DFT results

[PBEsol] ZrHfO₄ (space group Pmmn, No. 59): lattice constant a = 3.576 Å, lattice constant b = 3.576 Å, lattice constant c = 10.34 Å, density = 8.381 g/cm³, mean distance to the nearest neighbour = 2.067 Å, shortest distance from Zr to another atom = 2.070 Å
[LDA] ZnHgS₂ (space group P3m1, No. 156), (0001) in-plane biaxial strain of -1.6%: lattice constant a = 3.848 Å, lattice constant c = 26.41 Å, density = 6.472 g/cm³, mean distance to the nearest neighbour = 2.348 Å, shortest distance from Hg to its first shell of neighbours = 2.454 Å, longest distance from Hg to its first shell of neighbours = 2.498 Å
[PBE] CdZnGe (space group P-6m2), at 8 GPa: lattice constant a = 4.618 Å, lattice constant c = 8.565 Å, density = 7.885 g/cm³, mean distance to the nearest neighbour = 2.728 Å, mean distance from the Ge site to its first shell of neighbours = 2.855 Å
[rev-vdW-DF2] h-BN (space group P63/mmc), at 4.5 GPa: lattice constant a = 2.500 Å, lattice constant c = 6.044 Å, density = 2.520 g/cm³, mean distance to the nearest neighbour = 1.443 Å, shortest distance from N to its first shell of neighbours = 1.443 Å, longest distance from N to its first shell of neighbours = 1.443 Å; vs experiment: BN (hexagonal layered (h-BN), P63/mmc) at ambient pressure: a = 2.504, c = 6.658 Å (powder, 300 K, x-ray diffraction); BN (hexagonal, P63/mmc) at ambient pressure: density = 2.29 g/cm³ (specific gravity, displacement)
[r²SCAN] Hf3ZrO8 (space group Cmmm), at 2.5 GPa: lattice constant a = 7.117 Å, lattice constant b = 10.07 Å, lattice constant c = 3.559 Å, density = 9.830 g/cm³, mean distance to the nearest neighbour = 2.174 Å, shortest distance from Zr to its first shell of neighbours = 2.189 Å
[PBEsol] NbN (space group Fm-3m), at 10 GPa: lattice constant a = 4.341 Å, density = 8.680 g/cm³, mean distance to the nearest neighbour = 2.171 Å, mean distance from the Nb site to its 6 nearest neighbours = 2.171 Å; vs experiment: NbN (fcc, Fm-3m) at ambient pressure: density = 8.47 g/cm³; NbN (rocksalt, Fm-3m) at ambient pressure: a = 4.389 Å
[PBEsol] Ga5AlN6 (space group Cm), +0.8% biaxial strain in the (010) plane: lattice constant a = 10.58 Å, lattice constant b = 3.153 Å, lattice constant c = 9.020 Å, density = 5.607 g/cm³, mean distance to the nearest neighbour = 1.934 Å, shortest distance from Al to its first shell of neighbours = 1.903 Å
[LDA] AlBAs₂ (space group R3m, No. 160), under uniaxial strain of -1.5% in the [0001] direction: lattice constant a = 3.667 Å, lattice constant c = 18.22 Å, density = 4.405 g/cm³, mean distance to the nearest neighbour = 2.158 Å, shortest distance from As to its first shell of neighbours = 2.044 Å, longest distance from As to its first shell of neighbours = 2.421 Å
[PBEsol] TiZr₂HfS₈ (space group Pmm2, No. 25): lattice constant a = 4.608 Å, lattice constant b = 6.178 Å, lattice constant c = 7.931 Å, density = 4.893 g/cm³, mean distance to the nearest neighbour = 2.565 Å
[PBE] Al₈V₄Tb (space group I4/mmm, No. 139): lattice constant a = 9.103 Å, lattice constant c = 5.227 Å
[PBEsol] AlIn₃Pt₂ (space group Cmmm, No. 65), (001) in-plane biaxial strain of -1.5%: lattice constant a = 8.725 Å, lattice constant b = 12.35 Å, lattice constant c = 4.500 Å, density = 10.43 g/cm³, mean distance to the nearest neighbour = 2.632 Å, shortest distance from Pt to its first shell of neighbours = 2.551 Å
[r²SCAN] PtGe3Se3Te (space group P4/mmm), +1% uniaxial strain along [110]: lattice constant a = 5.604 Å, lattice constant c = 5.498 Å, density = 7.476 g/cm³, mean distance to the nearest neighbour = 2.749 Å, shortest distance from Pt to its first shell of neighbours = 2.749 Å, longest distance from Pt to its first shell of neighbours = 2.802 Å